According to DFT (PBEsol), CrHf2N3 [Immm] (+1.5% (001) biaxial strain, out-of-plane dimension fixed) has a lowest optical phonon at the zone centre (negative if imaginary) of 129.0 cm⁻¹. In the lab, unstrained MoS2 (P63/mmc) shows a thermal conductivity of 4.75 W/(m K) (along c, 295 K, time-domain thermoreflectance). According to rev-vdW-DF2, 3R-MoS2 [R3m] (+3% [0001] uniaxial strain) (remark: doubtful: two programs disagree under rev-vdW-DF2) has a lattice thermal conductivity along the c axis at 300 K of 1.536 W/(m K). According to DFT (PBEsol), Ta3TiSi2 [Fmm2] has a volume of 15.6 Å³/atom. According to HSE06 hybrid DFT, Pd4LuLaBa2P4 [C2/m] has a formation energy of -1.29 eV/atom. At the DFT (PBEsol) level, RhP [Cmcm] shows a density of states within about 0.2 eV of the Fermi level of 0.565 states/eV per atom, a mean Fermi velocity of 3.757 10⁵ m/s, a Drude plasma energy (mean over directions) of 4.264 eV and a resistivity times mean free path, ρλ (mean over directions) of 13.42 10⁻¹⁶ Ω m². At the MS2 level, Al3Mo [Fmmm] shows a density of states within about 0.4 eV of the Fermi level of 0.699 states/eV per atom. At the PET-OMat-S (machine-learned potential) level, NiCu3PdSc [R3m] shows a shear modulus (Hill average) of 56.93 GPa, a Young's modulus (Hill average) of 150.6 GPa, a highest zone-centre vibration of the computed cell of 343.6 cm⁻¹, an energy of mixing from ScPdNi4 and ScPdCu4 in the F-43m structure of -18.14 meV/atom, a Poisson's ratio (Hill average) of 0.322 and a longitudinal speed of sound in a polycrystal of 5.146 km/s. According to HSE06 hybrid DFT, PbSnTe2 [P4/mmm] has a volume of 33.4 Å³/atom. At the HSE06 hybrid DFT level, CoSi [Immm] shows a lowest optical phonon at the zone centre (negative if imaginary) of 189.9 cm⁻¹. At the HLE17 level, Ba2YAg5S6 [C2/m] shows a calculated band gap of 2.11 eV. Experimentally, InSe (γ, R3m) has a band gap of 1.25 eV (single crystal, 298 K, PL peak energy, exfoliated multilayer flake about 20 nm thick, photoluminescence). At the M05-2X level, InSe [I4/mcm] (remark: doubtful) shows a calculated band gap of 2.72 eV. At the r2SCAN meta-GGA level, AlIn2Y2N5 [R-3m] shows a calculated band gap of 1.87 eV. Experimentally, ZnTe (zinc blende, F-43m) has a highest zone-centre phonon of 177 cm⁻¹ (single crystal, 300 K, off-resonance Raman). At the r2SCAN meta-GGA level, ZnTe [P3m1] (remark: without LO-TO splitting) shows a highest zone-center phonon of 202 cm-1. At the r2SCAN meta-GGA level, Ca2Au [Cmce] (-0.5% uniaxial strain along [100]) shows a longest distance from Ca to its first shell of neighbours of 2.954 Å. According to DFT (PBEsol), MoNaCl6 [R-3] (+3% [0001] uniaxial strain) has a magnetic moment of 0.12 μB/atom. According to WC, Sn2Pb3Se2Te3 [R3m] (remark: doubtful: the gap is so narrow that the bands may be inverted) has an electron effective mass of 0.10 m_e.